## zircon-type yttrium vanadate
r²SCAN+rVV10 results
volume: 13.2 Å³/atom
measured: volume = 13.28 Å³/atom (diffraction)

## cubic ZnInF3 in Pm-3m, No. 221
DFT-r2SCAN results
volume: 13.9 Å³/atom

## cubic UCu4Au in F-43m, No. 216
DFT-r2SCAN results
volume: 15.1 Å³/atom

## tetragonal ScGa(PO4)2 in I-4m2, No. 119
DFT-r2SCAN results
volume: 10.0 Å³/atom

## rhombohedral Gd2CI in R-3m, No. 166
DFT-r2SCAN results
volume: 23.8 Å³/atom

## Ruddlesden-Popper distrontium stannate in I4/mmm, No. 139
DFT-r2SCAN results
volume: 14.8 Å³/atom

## Heusler Co2ZrSn in Fm-3m, No. 225
DFT-PBE results
volume: 15.6 Å³/atom
measured: volume = 15.13 Å³/atom (diffraction)

## monoclinic K2Ag2Mg3Br10 in C2/m, No. 12
r²SCAN+rVV10 results
volume: 26.5 Å³/atom

## tetragonal Ta4Si5As3 in P4mm, No. 99
DFT-r2SCAN results
volume: 15.9 Å³/atom

## orthorhombic K5InO4 in Pmmn, No. 59
DFT-r2SCAN results
volume: 21.0 Å³/atom

## hexagonal AuPbGe in P6_3mc, No. 186
r²SCAN+rVV10 results
volume: 23.4 Å³/atom

## triclinic magnesium metasilicate in P-1, No. 2
DFT-r2SCAN results
volume: 10.9 Å³/atom
measured: MgSiO3 (Pbca): volume = 10.43 Å³/atom (diffraction)

## w-boron monoarsenide
DFT-r2SCAN results
volume: 13.7 Å³/atom
measured: BAs (F-43m): volume = 13.63 Å³/atom (diffraction)

## 3R-moly disulfide
r²SCAN+rVV10 results
volume: 18.0 Å³/atom
measured: volume = 17.68 Å³/atom (diffraction)

## trigonal Zn2SbI in P-3m1, No. 164
r²SCAN+D4 results
volume: 30.9 Å³/atom

## full-Heusler ScPd2Pb
r²SCAN+rVV10 results
volume: 18.0 Å³/atom

## monoclinic CaN in C2/m, No. 12
r²SCAN+rVV10 results
volume: 17.3 Å³/atom

## monoclinic NaVTeO5 in P2_1/c, No. 14
DFT-r2SCAN results
volume: 15.7 Å³/atom
measured: volume = 13.89 Å³/atom (293 K, diffraction)

## monoclinic TlPb2Br4Cl3 in C2/m, No. 12
r²SCAN+rVV10 results
volume: 29.0 Å³/atom

## triclinic TaSbO5 in P-1, No. 2
DFT-r2SCAN results
volume: 11.8 Å³/atom

## Ba2N in R-3m, no spin
DFT-r2SCAN results
volume: 35.6 Å³/atom
measured: Ba2N (R-3m): volume = 35.03 Å³/atom (293 K, diffraction)

## trigonal PbCuI3 in P3m1, No. 156
r²SCAN+rVV10 results
volume: 35.4 Å³/atom

## cubic Rh4B in Pm-3m, No. 221
DFT-PBE results
volume: 13.3 Å³/atom

## tetragonal AlZrTe in I4/mmm, No. 139
r²SCAN+rVV10 results
volume: 22.0 Å³/atom

## Si3O5Br2 in I-4
DFT-r2SCAN results
volume: 26.1 Å³/atom

## Ni3S2 in R32
DFT-PBE results
volume: 13.5 Å³/atom
measured: volume = 13.50 Å³/atom (diffraction)

## orthorhombic ordered Na0.25Li0.75H in Cmmm, No. 65
DFT-r2SCAN results
volume: 9.6 Å³/atom

## monoclinic CsAlSe2 in C2/c, No. 15
DFT-r2SCAN results
volume: 34.8 Å³/atom

## Ruddlesden-Popper Ba2SnO4 in I4/mmm
r²SCAN+rVV10 results
volume: 16.2 Å³/atom
measured: volume = 16.17 Å³/atom (diffraction)

## Ca2Pt in Fm-3m
DFT-PBE results
volume: 28.4 Å³/atom

## monoclinic LaAc2O3Br3 in C2/m, No. 12
DFT-r2SCAN results
volume: 23.0 Å³/atom

## hexagonal La2Os2Cl in P-6m2, No. 187
DFT-r2SCAN results
volume: 26.6 Å³/atom